Relaxed structures from a DFT study of Ir on Ti's site in Pb2ZrTiO6 (R3m)

They can include metastable forms and reference structures, such as a clean host or a free molecule. Learned potentials proposed many of the starting structures, and made any amorphous part.

A periodic cell (IrO36Pb12Ti5Zr6, charge -1), relaxed in r2SCAN with forces of up to 0.50 eV/Å left:
60
Lattice="5.7339 -6.621 -4.7477 -2.867 8.2762 -4.7477 5.7339 6.621 4.7477" pbc="T T T"
O 4.21 2.55 -7.591
Ir 2.863 1.651 -6.343
O 1.512 5.946 -5.28
O 7.267 5.928 -5.322
O 5.569 -1.696 -5.248
O 4.419 0.882 -5.225
O 2.74 3.372 -5.217
O 4.409 5.693 -5.249
Pb 2.939 -1.529 -4.823
Pb 0.032 3.295 -4.786
Pb 5.625 3.282 -4.804
Zr 5.771 -0.002 -3.863
Zr 2.841 4.947 -3.864
Zr 8.585 4.955 -3.88
O 6.971 4.206 -2.863
O 3.054 6.722 -2.852
O 1.442 8.896 -2.875
O 3.068 -3.189 -2.849
O 7.181 -1.029 -2.817
O 4.141 -0.721 -2.836
O 5.814 1.749 -2.839
O 4.286 3.971 -2.827
O 1.236 4.234 -2.82
O 8.707 6.65 -2.832
O 7.146 8.995 -2.845
O 4.138 9.195 -2.845
Pb 3.016 1.645 -2.487
Pb 8.751 1.67 -2.469
Pb 5.667 -3.332 -2.411
Pb 5.709 6.601 -2.436
Pb -0.025 6.68 -2.417
Ti 2.841 -1.658 -1.486
Ti 8.585 -1.647 -1.485
Ti 0.035 3.315 -1.486
Ti 5.78 3.309 -1.503
Ti 2.872 8.28 -1.494
O 2.734 -0.001 -0.559
O 10.117 2.324 -0.552
O 4.377 2.35 -0.555
O 2.711 9.924 -0.56
O 8.518 -0.01 -0.524
O 1.476 2.583 -0.531
O 7.225 2.604 -0.54
O 5.553 4.949 -0.536
O 1.52 7.312 -0.542
O 7.197 7.306 -0.453
O 4.337 7.563 -0.532
O 4.406 12.269 -0.509
Pb 5.72 -0.015 -0.031
Pb 2.935 4.981 -0.031
Zr 2.861 1.656 0.856
Zr 8.582 1.687 0.878
Zr 5.791 6.623 0.869
O 3.072 3.406 1.887
O 4.139 5.898 1.891
O 5.797 8.363 1.921
O 4.266 10.55 1.905
O 7.15 5.58 1.95
Pb 5.682 3.329 2.294
Pb 5.67 6.654 4.632

A periodic cell (IrO36Pb12Ti5Zr6, charge +1, atomic moments summing to 1.8 μB), relaxed in r2SCAN with forces of up to 0.41 eV/Å left:
60
Lattice="5.7339 -6.621 -4.7477 -2.867 8.2762 -4.7477 5.7339 6.621 4.7477" pbc="T T T"
O 4.141 2.601 -7.538
Ir 2.859 1.649 -6.327
O 4.227 0.792 -5.333
O 1.387 5.717 -5.324
O 4.336 5.68 -5.267
O 7.135 5.709 -5.331
O 5.572 -1.787 -5.079
Pb 3.105 -1.699 -4.969
O 2.757 3.181 -5.046
Pb 5.962 3.384 -5.035
Pb 0.154 3.445 -4.925
Zr 5.822 0.012 -3.904
Zr 2.926 4.973 -3.936
Zr 8.659 5.01 -3.913
O 5.595 1.802 -2.9
O 2.758 6.768 -2.929
O 8.546 6.776 -2.911
O 4.084 -0.736 -2.827
O 1.218 4.228 -2.804
O 6.957 4.229 -2.817
O 4.125 9.182 -2.794
Pb 6.019 -3.207 -2.618
O 7.047 -0.88 -2.631
Pb 3.13 1.78 -2.64
Pb 8.847 1.779 -2.606
O 4.199 4.136 -2.628
Pb 0.277 6.757 -2.634
O 1.331 9.055 -2.633
O 7.149 9.095 -2.6
Pb 5.826 6.485 -2.514
Ti 2.95 -1.63 -1.552
Ti 8.682 -1.627 -1.531
Ti 0.056 3.348 -1.536
Ti 5.802 3.29 -1.53
Ti 2.935 8.313 -1.532
O 1.36 2.393 -0.562
O 4.257 7.355 -0.584
O 4.315 2.375 -0.534
O 7.128 2.421 -0.548
O 10.022 2.379 -0.525
O 1.445 7.307 -0.538
O 7.188 7.313 -0.512
O 4.345 12.217 -0.543
O 8.471 -0.121 -0.358
Pb 0.278 0.092 -0.352
O 5.616 4.884 -0.412
O 2.735 -0.144 -0.347
O 2.736 9.793 -0.34
Pb 5.982 0.008 -0.234
Pb 3.096 5.025 -0.247
Zr 8.674 1.644 0.838
Zr 2.944 1.688 0.828
Zr 5.794 6.646 0.853
O 2.749 3.461 1.842
O 8.487 3.456 1.808
O 4.108 5.868 1.924
O 5.596 8.405 1.875
O 4.183 10.685 2.089
Pb 6.001 3.409 2.153
O 7.022 5.739 2.161

A periodic cell (IrO36Pb12Ti5Zr6, charge +3, atomic moments summing to 1.8 μB), relaxed in r2SCAN with forces of up to 0.54 eV/Å left:
60
Lattice="5.7339 -6.621 -4.7477 -2.867 8.2762 -4.7477 5.7339 6.621 4.7477" pbc="T T T"
O 4.068 2.559 -7.574
Ir 2.859 1.646 -6.347
O 4.336 0.954 -5.369
O 5.595 -1.685 -5.268
O 2.787 3.226 -5.284
O 4.344 5.649 -5.303
O 7.175 5.819 -5.285
O 1.466 5.872 -5.31
Pb 5.793 3.38 -4.806
Zr 5.732 0.01 -3.871
Zr 2.849 4.937 -3.896
Zr 8.603 5.016 -3.897
O 4.071 -0.724 -2.884
O 5.773 1.762 -2.854
O 7.072 4.132 -2.866
O 3.004 6.694 -2.897
O 4.117 9.199 -2.855
O 7.071 -1.03 -2.815
O 4.373 4.093 -2.85
O 1.273 4.201 -2.821
O 8.697 6.737 -2.784
O 1.399 8.898 -2.801
O 7.156 8.954 -2.686
Pb 5.971 -3.219 -2.524
Pb 2.862 1.59 -2.499
Pb 8.603 1.821 -2.505
Pb 5.54 6.472 -2.519
Pb 0.18 6.618 -2.492
Ti 2.905 -1.685 -1.509
Ti 8.655 -1.656 -1.471
Ti -0.019 3.341 -1.51
Ti 5.727 3.288 -1.51
Ti 2.873 8.319 -1.501
O 2.66 -0.005 -0.557
O 10.071 2.329 -0.557
O 5.664 4.972 -0.574
O 1.501 7.289 -0.551
O 4.373 7.536 -0.595
O 4.369 12.267 -0.555
O 8.416 -0.073 -0.467
O 4.329 2.41 -0.527
O 1.374 2.465 -0.52
O 7.201 2.555 -0.542
O 7.373 7.327 -0.495
O 2.772 9.889 -0.495
Pb 0.155 0.192 -0.385
Pb 5.848 -0.033 -0.11
Pb 2.822 4.969 -0.068
Pb 5.661 9.937 -0.058
Pb 8.547 4.967 -0.038
Zr 8.619 1.636 0.846
Zr 2.96 1.659 0.844
Zr 5.645 6.593 0.861
O 8.59 3.425 1.847
O 2.807 3.384 1.879
O 7.094 5.646 1.924
O 4.091 5.822 1.896
O 5.833 8.321 1.904
O 4.283 10.555 1.884
Pb 5.904 3.339 2.237

A periodic cell (IrO36Pb12Ti5Zr6, charge -3), relaxed in r2SCAN with forces of up to 0.17 eV/Å left:
60
Lattice="5.7339 -6.621 -4.7477 -2.867 8.2762 -4.7477 5.7339 6.621 4.7477" pbc="T T T"
O 4.287 2.405 -7.849
Pb 2.847 4.246 -7.173
Ir 2.764 1.145 -5.565
O 4.797 1.061 -5.433
O 5.501 -1.709 -5.253
O 4.322 5.698 -5.273
O 1.443 5.77 -5.233
O 7.21 5.88 -5.224
O 2.764 3.154 -5.011
Pb 2.916 -1.613 -4.863
Pb -0.022 3.422 -4.854
Pb 5.721 3.249 -4.835
Zr 5.776 -0.082 -3.915
Zr 2.856 4.966 -3.829
Zr 8.587 5.021 -3.82
O 7.211 9.013 -3.175
O 7.319 -0.938 -2.91
O 5.592 1.677 -2.874
O 7.131 3.883 -2.922
O 2.932 6.716 -2.87
O 4.181 -0.822 -2.839
O 4.387 4.084 -2.802
O 1.459 8.958 -2.841
O 4.279 8.975 -2.816
Pb 3.035 1.486 -2.702
O 1.308 4.182 -2.749
Pb 5.735 6.919 -2.729
Pb 8.666 1.815 -2.555
Pb -0.081 6.984 -2.633
O 8.538 6.34 -2.325
Ti 2.924 -1.674 -1.481
Ti 8.496 -1.682 -1.504
Ti 0.049 3.373 -1.533
Ti 5.742 3.38 -1.542
Ti 2.865 8.295 -1.475
O 6.478 7.843 -0.833
O 10.043 2.344 -0.636
O 7.162 2.41 -0.639
O 5.882 4.977 -0.584
O 8.472 -0.087 -0.547
O 3.016 -0.04 -0.532
O 1.357 2.53 -0.459
O 4.452 2.52 -0.458
O 1.528 7.316 -0.531
O 2.853 9.898 -0.528
O 4.113 7.329 -0.423
O 4.312 12.471 -0.419
Pb -0.022 0.24 -0.241
Pb 5.679 -0.024 -0.069
Pb 2.994 5.214 -0.096
Zr 8.508 1.744 0.792
Zr 2.935 1.778 0.757
Zr 5.854 6.692 0.777
O 4.337 5.669 1.837
O 5.834 8.347 1.902
O 4.291 10.53 1.879
O 2.979 3.332 2.006
O 7.219 5.659 1.963
O 8.656 3.291 2.057
Pb 5.649 3.623 2.325

A periodic cell (IrO36Pb12Ti5Zr6, charge -2, atomic moments summing to 1 μB), relaxed in r2SCAN with forces of up to 0.14 eV/Å left:
60
Lattice="5.7339 -6.621 -4.7477 -2.867 8.2762 -4.7477 5.7339 6.621 4.7477" pbc="T T T"
O 4.288 2.394 -7.815
Pb 2.839 4.447 -7.167
Ir 2.818 1.287 -5.787
O 4.743 1.036 -5.415
O 5.522 -1.702 -5.267
O 4.334 5.704 -5.266
O 1.465 5.802 -5.286
O 7.202 5.858 -5.23
O 2.783 3.212 -5.071
Pb 2.954 -1.629 -4.878
Pb 5.731 3.283 -4.822
Zr 5.804 -0.066 -3.896
Zr 2.856 4.95 -3.851
Zr 8.595 5.006 -3.838
O 7.224 9.055 -3.073
O 7.299 -0.962 -2.884
O 4.158 -0.784 -2.907
O 5.631 1.685 -2.866
O 7.107 3.938 -2.906
O 2.929 6.709 -2.871
O 1.481 8.947 -2.868
O 4.368 4.065 -2.807
O 1.294 4.17 -2.784
O 4.281 8.982 -2.778
Pb 3.051 1.528 -2.658
Pb 5.684 6.825 -2.612
Pb -0.02 6.892 -2.589
Pb 8.655 1.814 -2.502
O 8.581 6.398 -2.422
Ti 2.9 -1.674 -1.51
Ti 8.522 -1.669 -1.49
Ti 0.045 3.347 -1.523
Ti 5.738 3.37 -1.526
Ti 2.867 8.289 -1.49
O 6.61 7.727 -0.733
O 3.005 -0.02 -0.588
O 10.031 2.386 -0.609
O 7.176 2.456 -0.608
O 5.797 4.97 -0.57
O 1.516 7.297 -0.557
O 2.815 9.909 -0.551
O 8.505 -0.065 -0.537
O 1.38 2.521 -0.487
O 4.412 2.481 -0.505
O 4.332 12.445 -0.469
O 4.132 7.333 -0.448
Pb 5.654 -0.037 -0.09
Pb -0.025 0.208 -0.114
Pb 2.969 5.166 -0.112
Pb 5.725 9.979 -0.067
Zr 2.921 1.746 0.784
Zr 8.512 1.703 0.827
Zr 5.765 6.641 0.867
O 4.276 5.662 1.876
O 7.231 5.701 1.912
O 5.804 8.352 1.91
O 4.297 10.534 1.864
O 2.985 3.324 2.004
O 8.677 3.364 1.954
Pb 5.619 3.516 2.342

A periodic cell (IrO36Pb12Ti5Zr6, atomic moments summing to 0.9 μB), relaxed in r2SCAN with forces of up to 0.45 eV/Å left:
60
Lattice="5.7339 -6.621 -4.7477 -2.867 8.2762 -4.7477 5.7339 6.621 4.7477" pbc="T T T"
O 4.188 2.563 -7.585
Ir 2.863 1.651 -6.336
O 5.557 -1.675 -5.257
O 4.352 0.896 -5.251
O 2.732 3.328 -5.254
O 4.406 5.687 -5.25
O 1.509 5.919 -5.286
O 7.265 5.928 -5.305
Pb 2.926 -1.597 -4.799
Pb 5.686 3.314 -4.798
Zr 5.773 -0.006 -3.856
Zr 2.845 4.945 -3.866
Zr 8.585 4.959 -3.869
O 3.054 -3.205 -2.851
O 6.971 4.205 -2.858
O 1.442 8.897 -2.867
O 7.165 -1.018 -2.806
O 4.143 -0.735 -2.837
O 5.786 1.754 -2.848
O 4.283 3.972 -2.834
O 1.237 4.228 -2.823
O 3.031 6.702 -2.845
O 8.697 6.687 -2.813
O 7.17 8.969 -2.812
O 4.145 9.176 -2.833
Pb 3.012 1.634 -2.484
Pb 8.761 1.666 -2.466
Pb 5.716 -3.26 -2.434
Pb 0.018 6.648 -2.434
Pb 5.659 6.567 -2.435
Ti 2.843 -1.661 -1.479
Ti 8.601 -1.647 -1.477
Ti 0.034 3.315 -1.482
Ti 5.773 3.298 -1.493
Ti 2.865 8.286 -1.483
O 2.735 -0.009 -0.547
O 8.53 -0.013 -0.511
O 4.368 2.349 -0.549
O 10.114 2.332 -0.535
O 1.464 2.576 -0.522
O 7.214 2.591 -0.521
O 5.542 4.946 -0.534
O 1.494 7.325 -0.543
O 7.206 7.309 -0.457
O 4.322 7.551 -0.524
O 2.709 9.925 -0.538
O 4.403 12.269 -0.502
Pb 5.723 -0.012 -0.032
Pb 2.943 4.981 -0.035
Pb 5.733 9.923 -0.035
Zr 2.869 1.659 0.869
Zr 8.577 1.673 0.882
Zr 5.791 6.624 0.868
O 3.062 3.411 1.893
O 4.14 5.895 1.899
O 5.775 8.362 1.929
O 4.263 10.575 1.917
O 7.143 5.58 1.958
Pb 5.699 3.332 2.299
Pb 5.701 6.688 4.581

A periodic cell (IrO36Pb12Ti5Zr6, charge +2, atomic moments summing to 2.7 μB), relaxed in r2SCAN with forces of up to 0.46 eV/Å left:
60
Lattice="5.7339 -6.621 -4.7477 -2.867 8.2762 -4.7477 5.7339 6.621 4.7477" pbc="T T T"
O 4.104 2.573 -7.478
Ir 2.863 1.653 -6.322
O 4.258 0.783 -5.351
O 4.332 5.649 -5.268
O 1.389 5.696 -5.333
O 7.14 5.717 -5.323
O 5.586 -1.794 -5.078
O 2.779 3.106 -5.063
Pb 3.111 -1.714 -4.961
Pb 5.957 3.397 -5.031
Pb 0.091 3.491 -4.923
Zr 5.827 0.025 -3.905
Zr 2.92 4.997 -3.925
Zr 8.653 5.009 -3.915
O 5.601 1.807 -2.897
O 2.771 6.762 -2.926
O 8.533 6.804 -2.869
O 4.085 -0.731 -2.819
O 1.23 4.202 -2.815
O 6.969 4.241 -2.815
O 4.117 9.192 -2.793
Pb 6.005 -3.158 -2.644
O 7.038 -0.893 -2.626
Pb 3.136 1.784 -2.629
Pb 8.839 1.779 -2.606
O 4.205 4.138 -2.639
Pb 0.28 6.76 -2.621
O 1.318 9.047 -2.622
O 7.127 9.09 -2.575
Pb 5.779 6.497 -2.546
Ti 2.954 -1.628 -1.548
Ti 8.684 -1.636 -1.528
Ti 0.059 3.345 -1.537
Ti 5.815 3.306 -1.537
Ti 2.935 8.327 -1.53
O 1.354 2.368 -0.554
O 4.279 7.366 -0.599
O 4.319 2.377 -0.529
O 7.13 2.423 -0.55
O 10.021 2.377 -0.527
O 1.467 7.296 -0.531
O 7.247 7.303 -0.529
O 4.349 12.209 -0.534
Pb 0.267 0.111 -0.434
O 5.63 4.892 -0.416
O 2.722 -0.149 -0.325
O 8.462 -0.135 -0.349
Pb 5.985 0.03 -0.255
Pb 3.088 5.039 -0.253
O 2.745 9.799 -0.33
Zr 8.674 1.643 0.838
Zr 2.968 1.695 0.812
Zr 5.779 6.642 0.847
O 2.732 3.442 1.848
O 8.479 3.461 1.812
O 4.109 5.862 1.921
O 5.6 8.384 1.884
Pb 5.995 3.411 2.142
O 4.199 10.686 2.072
O 7.013 5.753 2.176

A periodic cell (IrO36Pb12Ti5Zr6, charge +5), relaxed in r2SCAN with forces of up to 0.11 eV/Å left:
60
Lattice="5.7339 -6.621 -4.7477 -2.867 8.2762 -4.7477 5.7339 6.621 4.7477" pbc="T T T"
O 3.222 0.163 -7.56
O 4.031 2.684 -7.503
Ir 2.863 1.638 -6.386
O 5.48 -1.668 -5.283
O 4.334 1.114 -5.313
O 2.525 3.153 -5.333
O 4.435 5.516 -5.281
O 1.561 5.931 -5.322
O 7.294 6.014 -5.253
Pb 5.757 3.325 -4.809
Zr 8.593 4.924 -3.902
Zr 2.89 4.992 -3.852
Zr 5.773 -0.018 -3.839
O 3.075 -3.225 -2.886
O 4.1 -0.69 -2.862
O 0.238 1.732 -2.856
O 4.25 3.862 -2.867
O 1.209 4.345 -2.853
O 6.949 4.301 -2.866
O 7.075 -1.114 -2.798
O 5.94 1.74 -2.829
O 3.17 6.676 -2.819
O 7.138 8.744 -2.803
O 1.404 8.806 -2.838
O 4.109 9.249 -2.826
Pb 5.814 -3.195 -2.489
Pb 2.891 1.603 -2.485
Pb 8.607 1.665 -2.497
Pb 0.095 6.529 -2.439
Pb 5.608 6.592 -2.45
Ti 2.898 -1.682 -1.48
Ti 8.651 -1.688 -1.454
Ti -0.008 3.279 -1.476
Ti 5.73 3.304 -1.514
Ti 2.852 8.308 -1.488
O 5.505 4.989 -0.591
O 1.523 7.248 -0.563
O 7.414 7.189 -0.635
O 8.381 -0.053 -0.51
O 2.624 -0.042 -0.52
O 4.391 2.318 -0.514
O 10.149 2.257 -0.549
O 1.482 2.618 -0.512
O 7.244 2.66 -0.514
O 4.427 7.688 -0.541
O 2.618 9.912 -0.498
O 4.442 12.185 -0.539
Pb 5.763 0.023 -0.122
Pb 2.859 4.896 -0.095
Pb 8.626 4.917 -0.018
Pb 5.681 9.949 -0.036
Zr 8.562 1.642 0.847
Zr 2.935 1.655 0.869
Zr 5.673 6.588 0.891
O 3.058 3.379 1.914
O 7.106 5.564 1.912
O 4.114 5.918 1.934
O 4.266 10.511 1.877
Pb 5.81 3.323 2.223
Pb 5.777 6.665 4.439

A periodic cell (IrO36Pb12Ti5Zr6, charge +4, atomic moments summing to 0.9 μB), relaxed in r2SCAN with forces of up to 0.45 eV/Å left:
60
Lattice="5.7339 -6.621 -4.7477 -2.867 8.2762 -4.7477 5.7339 6.621 4.7477" pbc="T T T"
O 3.184 0.172 -7.596
O 4.073 2.682 -7.47
Ir 2.86 1.635 -6.36
O 5.502 -1.67 -5.277
O 4.32 1.041 -5.329
O 2.548 3.151 -5.265
O 4.431 5.536 -5.291
O 1.547 5.914 -5.319
O 7.29 5.989 -5.271
Pb 5.774 3.324 -4.792
Zr 8.605 4.941 -3.892
Zr 2.884 4.975 -3.865
Zr 5.776 -0.025 -3.836
O 3.036 -3.216 -2.892
O 4.11 -0.703 -2.852
O 0.232 1.74 -2.868
O 4.271 3.899 -2.857
O 1.211 4.336 -2.85
O 6.97 4.285 -2.865
O 7.103 -1.087 -2.806
O 5.922 1.746 -2.845
O 3.112 6.682 -2.841
O 1.408 8.829 -2.846
O 7.162 8.824 -2.765
O 4.113 9.233 -2.84
Pb 5.809 -3.199 -2.498
Pb 2.89 1.609 -2.474
Pb 8.609 1.671 -2.488
Pb 5.61 6.559 -2.476
Pb 0.108 6.53 -2.45
Ti 2.899 -1.682 -1.487
Ti 8.648 -1.68 -1.466
Ti -0.01 3.284 -1.477
Ti 5.722 3.294 -1.504
Ti 2.857 8.298 -1.488
O 10.144 2.267 -0.556
O 5.514 4.97 -0.573
O 7.362 7.186 -0.626
O 1.505 7.268 -0.567
O 8.404 -0.052 -0.503
O 2.625 -0.038 -0.522
O 4.389 2.319 -0.515
O 1.481 2.608 -0.521
O 7.243 2.638 -0.522
O 4.4 7.652 -0.546
O 2.638 9.916 -0.51
O 4.431 12.205 -0.541
Pb 5.75 0.017 -0.1
Pb 2.88 4.9 -0.08
Pb 8.616 4.935 -0.028
Pb 5.703 9.94 -0.037
Zr 8.575 1.649 0.843
Zr 2.909 1.651 0.88
Zr 5.687 6.591 0.874
O 3.052 3.398 1.895
O 7.113 5.582 1.924
O 4.122 5.927 1.931
O 4.268 10.514 1.882
Pb 5.804 3.314 2.238
Pb 5.787 6.634 4.417

A periodic cell (IrO36Pb12Ti5Zr6, charge -5), relaxed in r2SCAN with forces of up to 0.16 eV/Å left:
60
Lattice="5.7339 -6.621 -4.7477 -2.867 8.2762 -4.7477 5.7339 6.621 4.7477" pbc="T T T"
O 4.335 2.443 -7.745
Pb 2.968 4.369 -7.297
O 5.66 -1.626 -5.322
O 4.609 0.975 -5.294
O 3.072 3.458 -5.259
O 7.172 5.74 -5.332
Ir 2.584 1.067 -5.184
O 4.32 5.98 -5.176
O 1.385 5.808 -5.117
Pb -0.033 3.567 -4.977
Pb 5.516 3.122 -4.913
Zr 8.557 4.831 -3.952
Zr 5.725 -0.094 -3.843
Zr 2.86 4.997 -3.841
O 7.226 9.059 -3.155
O 8.682 6.602 -3.011
O 7.364 -0.826 -2.921
O 4.391 8.857 -2.949
O 1.578 9.074 -2.867
O 4.235 -0.967 -2.773
O 5.559 1.687 -2.829
O 1.449 3.945 -2.802
O 7.179 3.921 -2.816
O 4.4 4.072 -2.836
Pb 5.968 7.004 -2.769
O 2.876 6.697 -2.746
Pb 8.806 1.596 -2.561
Pb 2.84 1.683 -2.627
Pb -0.418 6.821 -2.577
Ti 5.752 3.352 -1.567
Ti 2.946 -1.65 -1.481
Ti 8.574 -1.702 -1.53
Ti 0.033 3.345 -1.497
Ti 2.802 8.186 -1.46
O 6.347 7.925 -0.769
O 8.683 -0.004 -0.678
O 7.028 2.289 -0.568
O 10.019 2.486 -0.621
O 5.891 4.974 -0.59
O 3.089 9.875 -0.612
O 2.896 -0.044 -0.499
O 1.392 7.557 -0.471
O 4.309 12.408 -0.516
O 1.32 2.543 -0.403
O 4.37 2.716 -0.398
O 3.992 7.254 -0.294
Pb 2.985 5.061 -0.094
Pb 8.458 5.066 -0.132
Pb 0.073 -0.02 -0.024
Pb 5.881 -0.009 -0.024
Zr 8.578 1.845 0.748
Zr 3.003 1.705 0.774
Zr 5.831 6.695 0.769
O 4.341 5.52 1.807
O 7.202 5.543 1.945
O 4.398 10.687 1.858
O 2.74 3.319 2.005
O 5.645 8.252 2.022
O 8.626 3.199 2.193
Pb 5.781 3.571 2.238

A periodic cell (IrO36Pb12Ti5Zr6, charge -4, atomic moments summing to 0.9 μB), relaxed in r2SCAN with forces of up to 0.29 eV/Å left:
60
Lattice="5.7339 -6.621 -4.7477 -2.867 8.2762 -4.7477 5.7339 6.621 4.7477" pbc="T T T"
O 4.335 2.432 -7.758
Pb 2.992 4.365 -7.288
O 5.669 -1.608 -5.336
O 4.56 0.978 -5.278
O 7.176 5.735 -5.33
Ir 2.545 1.22 -5.2
O 3.134 3.401 -5.24
O 1.397 5.768 -5.172
O 4.324 5.957 -5.174
Pb -0.064 3.576 -4.967
Pb 5.573 3.127 -4.884
Pb -2.798 8.242 -4.754
Zr 8.554 4.833 -3.957
Zr 5.75 -0.075 -3.84
Zr 2.865 4.993 -3.842
O 7.238 9.047 -3.131
O 8.68 6.581 -2.996
O 7.358 -0.839 -2.907
O 4.384 8.832 -2.937
O 1.59 9.076 -2.872
O 4.202 -0.94 -2.835
O 5.565 1.687 -2.813
O 1.45 3.938 -2.813
O 7.186 3.905 -2.824
O 4.407 4.091 -2.819
O 2.855 6.686 -2.754
Pb 5.918 6.956 -2.806
Pb 2.852 1.702 -2.578
Pb -0.413 6.824 -2.553
Pb 8.757 1.63 -2.532
Ti 2.951 -1.65 -1.497
Ti 8.575 -1.715 -1.531
Ti 0.028 3.351 -1.497
Ti 5.762 3.379 -1.544
Ti 2.813 8.181 -1.461
O 6.356 7.831 -0.777
O 8.683 -0.015 -0.664
O 7.05 2.322 -0.551
O 9.987 2.535 -0.615
O 5.934 4.985 -0.582
O 3.1 9.874 -0.624
O 2.926 -0.044 -0.518
O 1.376 7.577 -0.472
O 4.331 12.396 -0.531
O 1.32 2.541 -0.413
O 4.363 2.719 -0.403
O 3.98 7.239 -0.3
Pb 2.953 5.039 -0.104
Pb 8.517 5.129 -0.126
Pb 5.867 -0.005 -0.029
Zr 3.01 1.697 0.79
Zr 8.587 1.798 0.762
Zr 5.772 6.68 0.828
O 4.324 5.506 1.805
O 4.419 10.682 1.825
O 7.198 5.577 1.932
O 2.73 3.311 2.006
O 5.639 8.256 2.034
O 8.59 3.241 2.112
Pb 5.802 3.542 2.228

A periodic cell (IrO36Pb12Ti5Zr6, charge +5), relaxed in r2SCAN with forces of up to 0.22 eV/Å left:
60
Lattice="5.7339 -6.621 -4.7477 -2.867 8.2762 -4.7477 5.7339 6.621 4.7477" pbc="T T T"
O 4.33 2.2 -7.46
O 1.681 2.69 -7.447
Ir 2.864 1.651 -6.362
O 4.06 0.599 -5.357
O 5.969 -1.611 -5.331
O 3.156 3.135 -5.258
O 1.314 5.567 -5.32
O 4.187 5.888 -5.322
O 7.009 5.529 -5.231
Pb 5.775 3.374 -4.772
Zr 2.842 5.013 -3.871
Zr 8.615 4.96 -3.897
Zr 5.846 0.011 -3.824
O 4.415 -1.071 -2.857
O 1.692 -0.698 -2.898
O 5.544 1.771 -2.864
O 1.461 3.919 -2.892
O -1.252 4.227 -2.867
O 7.407 -0.715 -2.823
O 7.205 3.916 -2.839
O 4.499 4.328 -2.838
O 2.596 6.688 -2.815
O 8.298 6.812 -2.828
O 4.31 8.855 -2.806
O 1.599 9.216 -2.845
Pb 5.505 -3.169 -2.52
Pb 2.847 1.634 -2.495
Pb 8.614 1.787 -2.515
Pb 5.604 6.569 -2.47
Pb 0.147 6.624 -2.414
Ti 8.534 -1.683 -1.471
Ti 2.778 -1.646 -1.48
Ti 0.014 3.303 -1.504
Ti 5.731 3.302 -1.484
Ti 2.89 8.329 -1.476
O 1.294 7.681 -0.558
O 7.136 7.669 -0.582
O 3.052 -0.018 -0.533
O 7.1 2.322 -0.522
O 1.415 2.423 -0.538
O 4.264 2.582 -0.533
O 10.028 2.571 -0.515
O 5.925 4.946 -0.508
O 4.209 7.286 -0.528
O 3.076 9.913 -0.476
O 4.162 12.637 -0.541
O 8.833 -0.104 -0.389
Pb 2.782 4.845 -0.167
Pb 5.634 0.057 -0.106
Pb 8.585 4.936 -0.02
Pb 5.716 9.948 -0.049
Zr 8.509 1.643 0.858
Zr 2.852 1.654 0.862
Zr 5.677 6.586 0.885
O 2.86 3.441 1.862
O 8.516 3.405 1.873
O 5.624 8.341 1.933
Pb 5.536 3.311 2.221
O 4.5 5.649 2.179
Pb 5.532 6.631 4.337

A periodic cell (IrO36Pb12Ti5Zr6, charge -5), relaxed in r2SCAN with forces of up to 0.17 eV/Å left:
60
Lattice="5.7339 -6.621 -4.7477 -2.867 8.2762 -4.7477 5.7339 6.621 4.7477" pbc="T T T"
O 4.276 2.479 -7.773
Pb 2.908 4.371 -7.268
O 4.793 1.098 -5.365
O 7.134 5.763 -5.353
O 5.547 -1.675 -5.28
O 2.738 3.43 -5.25
O 4.294 5.821 -5.261
Ir 2.787 1.015 -5.184
O 1.339 5.837 -5.052
Pb 0.16 3.459 -4.941
Pb 5.722 3.235 -4.84
Pb -2.822 8.249 -4.735
Zr 5.669 -0.077 -3.888
Zr 8.645 4.863 -3.932
Zr 2.877 4.997 -3.85
O 7.155 9.061 -3.132
O 8.436 6.618 -3.006
O 7.323 -0.85 -2.947
O 5.662 1.687 -2.866
O 7.132 3.952 -2.875
O 1.412 8.942 -2.863
O 4.243 9.021 -2.892
O 1.394 4.047 -2.785
O 4.371 4.01 -2.833
O 2.914 6.724 -2.826
Pb 6.052 6.943 -2.756
O 4.239 -0.953 -2.7
Pb 2.898 1.659 -2.639
Pb -0.071 6.984 -2.59
Pb 8.675 1.634 -2.492
Ti 5.756 3.374 -1.553
Ti 2.934 -1.667 -1.464
Ti 8.532 -1.698 -1.531
Ti 0.017 3.334 -1.505
Ti 2.896 8.219 -1.487
O 7.117 2.297 -0.666
O 6.543 7.807 -0.744
O 8.541 -0.048 -0.608
O 10.039 2.373 -0.639
O 5.895 4.968 -0.59
O 1.503 7.302 -0.565
O 2.779 9.866 -0.594
O 2.822 -0.06 -0.484
O 4.259 12.382 -0.514
O 1.346 2.614 -0.409
O 4.491 2.558 -0.395
O 4.114 7.358 -0.373
Pb 8.573 5.032 -0.114
Pb 2.905 5.201 -0.091
Pb 5.812 0.039 -0.035
Zr 2.933 1.759 0.722
Zr 8.543 1.857 0.788
Zr 5.856 6.678 0.818
O 4.315 5.632 1.82
O 2.842 3.355 1.946
O 4.335 10.611 1.903
O 7.196 5.523 1.951
O 5.811 8.297 1.975
O 8.685 3.2 2.239
Pb 5.687 3.575 2.269
